DFT results

Al1 Ca2 Ga3 (space group #8) was studied in r²SCAN, where its DOS within ~0.2 eV of E$_{F}$ equals 0.291 states/eV per atom.
Al2 N4 Sc1 Y1 (space group #160) (-1.6% (10$\bar{1}$0) biaxial strain) was studied in PBEsol on HSE06 bands+SOC, where its μ$_{n}$ (directional avg., T = 300 K) equals 349.5 cm²/Vs, its average electron mobility in the strained plane at 300 K equals 362.6 cm²/Vs, its out-of-plane electron mobility at 300 K under in-plane strain equals 323.3 cm²/Vs, its one-third of the trace of the hole mobility tensor at 300 K equals 302.4 cm²/Vs, its mean in-plane hole mobility at 300 K (plane of strain) equals 353.6 cm²/Vs and its hole drift mobility perpendicular to the plane of strain (T = 300 K) equals 200.2 cm²/Vs.
Within r²SCAN+D3(BJ), At4 Cl3 F1 Mg4 (space group #121) is found to have a mean atomic volume of 27.4 Å³/atom.
Within HSE06, RbYS2 (space group R3m) is found to have a theoretical band gap E$_{g}$ of 3.46 eV. Experiment gives RbYS2 (R-3m) a band gap of 4.04 eV (doped, band edge in photoluminescence excitation).
Within rSCAN, Pd1 Sb1 Zr6 (space group #200) is found to have a DOS within ~0.2 eV of E$_{F}$ of 0.819 states/eV per atom.
Within PBEsol, silver thioaluminate (AgAlS$_{2}$) (space group #115) (under 1.5 GPa) is found to have a theoretical minimum vertical band gap of 1.498 eV. As measured, AgAlS2 (I-42d) at ambient pressure has a band gap of 3.13 eV (single crystal, room-temperature gap).
Al1 As3 Ga3 N1 (space group #25) was studied in BLYP (remark: doubtful: it includes the strain energy of another functional's geometry), where its ΔE$_{f}$ equals -0.27 eV per atom.
Co2 In2 Ni1 (space group #160) was studied in AM05, where its DOS within ~0.2 eV of E$_{F}$ equals 1.346 states/eV per atom, its near-E$_{F}$ spin polarization equals -68.49 % and its highest spin magnetic moment among all atomic sites equals 1.518 μ_B.
Within PBEsol, Au2 Cu1 Y1 (space group #123) is found to have a ΔE$_{f}$ of -0.37 eV per atom.
Within r²SCAN, Al1 Nb2 Ru3 (space group #65) is found to have a mean atomic volume of 15.0 Å³/atom.
Al1 Cu1 Zr1 (space group #187) was studied in r²SCAN, where its mean atomic volume equals 16.9 Å³/atom.
Within r²SCAN+SOC, YGaAl2N4 (space group Pmm2) is found to have an effective mass of electrons of 0.57 mₑ.
Within rVV10, Nb1 S2 Se1 Te1 W1 (space group #6) is found to have a ΔE$_{f}$ of -0.68 eV per atom.
Within rev-vdW-DF2, Br2 Cl2 Cs2 Pt1 (space group #25) (remark: doubtful) is found to have a directional harmonic mean hole mass ⟨1/m$_{h}$*⟩⁻¹ of 4.564 mₑ.
Within LDA, As2 In5 Sb3 (space group #166) is found to have a DOS within ~0.2 eV of E$_{F}$ of 0.552 states/eV per atom.
Au2 Ge2 Y1 Zr1 (space group #156) was studied in PBEsol (remark: without LO-TO splitting), where its highest phonon wavenumber at q = 0 (without LO–TO splitting) equals 203 cm^-1.
PbSnSeTe (space group R-3m) was studied in PBEsol, where its unit-cell parameter a equals 4.381 angstrom, its cell length c equals 42.89 angstrom, its ρ equals 7.440 g/cm3 and its mean nearest-neighbour (NN) spacing equals 3.056 angstrom.
Ag1 Pd1 Sc1 Zn1 (space group #216) was studied in WC, where its DOS within ~0.2 eV of E$_{F}$ equals 0.525 states/eV per atom and its Fermi velocity averaged over the Fermi surface equals 6.182 10⁵ m/s.
rutile vanadium(IV) oxide (space group #136) (+0.75% (110) biaxial strain) was studied in PBEsol, where its magnetic moment per atom equals 0.33 Bohr magnetons per atom.
Within rMS-RPBEl, Au1 Ga1 La1 Zn2 (space group #119) is found to have a DOS within ~0.2 eV of E$_{F}$ of 0.666 states/eV per atom.
Within PBEsol+SOC, Mn3 Pb1 (space group #194) is found to have a theoretical band gap E$_{g}$ of 0.00 eV.
Within PBEsol, Al2 In2 P1 Sb3 (space group #156) (keeping the In$_{2}$Ga$_{2}$PSb$_{3}$ lattice) (remark: without LO-TO splitting) is found to have a highest phonon wavenumber at q = 0 (without LO–TO splitting) of 408 cm^-1.
CaAs3 (space group C2/m) was studied in WC (remark: doubtful: it includes the strain energy of another functional's geometry), where its ΔE$_{f}$ equals -0.57 eV per atom.
CsIrS2 (space group P63/mmc) was studied in r²SCAN (remark: without LO-TO splitting), where its highest phonon wavenumber at q = 0 (without LO–TO splitting) equals 343 cm^-1.
Within r²SCAN, Ag3 Cu1 Se6 Si2 (space group #1) (under 1 GPa) (remark: without LO-TO splitting) is found to have a highest phonon wavenumber at q = 0 (without LO–TO splitting) of 460 cm^-1.
Zn2NiCu (space group P4/mmm) was studied in PBEsol, where its DOS within ~0.2 eV of E$_{F}$ equals 0.391 states/eV per atom, its Fermi velocity averaged over the Fermi surface equals 6.826 10⁵ m/s, its direction-averaged Drude plasma frequency equals 7.251 eV, its ab-plane unscreened plasma frequency equals 6.515 eV, its intraband plasma energy for polarisation parallel to the c axis equals 8.533 eV and its directionally averaged resistivity–mean free path product equals 8.021 10⁻¹⁶ Ω m².
Within r²SCAN, Ag2 O4 Si1 Zn1 (space group #7) (+1.5% (001) biaxial strain) is found to have a theoretical minimum vertical band gap of 1.090 eV.
Nb1 Ru2 Ta3 (space group #38) was studied in PBEsol, where its K$_{0}$ equals 248 GPa.
Within HSE06, Pd2 Ta5 (space group #139) (+0.8% (001) biaxial strain) is found to have a DOS within ~0.2 eV of E$_{F}$ of 0.697 states/eV per atom, a strain energy of 2.205 meV/atom and an average in-plane stress (σ$_{xx}$ + σ$_{yy}$)/2 (tensile > 0) of 2.355 GPa.
NbIrZn (space group P-62m) was studied in PBEsol, where its DOS within ~0.2 eV of E$_{F}$ equals 0.825 states/eV per atom, its Hill-averaged shear modulus G$_{H}$ equals 79.88 GPa, its Young's modulus (Voigt–Reuss–Hill average) equals 214.5 GPa, its second-order elastic constant C$_{11}$ equals 377.0 GPa, its second-order elastic constant C$_{12}$ equals 189.3 GPa and its second-order elastic constant C$_{13}$ equals 149.4 GPa.
N2 S2 Ti3 Zr1 (space group #156) was studied in HSE12s, where its theoretical band gap E$_{g}$ equals 0.00 eV.
K1 S2 Sb1 (space group #164) was studied in HSE06, where its effective mass of electrons equals 0.24 mₑ.